We ran GW (G0W0@r2SCAN) on Ruddlesden–Popper O7Sr3Ti2 (I4/mmm, #139) and found that its calculated band gap is 3.76 eV. In the lab, it shows a band gap of 3.44 eV (powder, 295 K, diffuse reflectance).

We ran r²SCAN on Cd4ZnS4Se (R3m) (+1.2% biaxial strain in the (0001) plane) and found that its calculated band gap is 1.50 eV.

We ran MACE-MPA-0 (machine-learned potential) on NiTe (R3m) and found that its volume is 19.4 Å³ per atom. In experiments on NiTe (P63/mmc), the volume is 18.15 Å³/atom (diffraction).

When Ge2S2Te (Cc, #9) is calculated with HSE, the hole mass (harmonic mean over directions) is 1.115 m_e, the shear modulus (Hill average) is 4.80 GPa, the Young's modulus (Hill average) is 11.68 GPa, the Poisson's ratio (Hill average) is 0.218, the longitudinal speed of sound in a polycrystal is 2.078 km/s and the transverse speed of sound in a polycrystal is 1.248 km/s.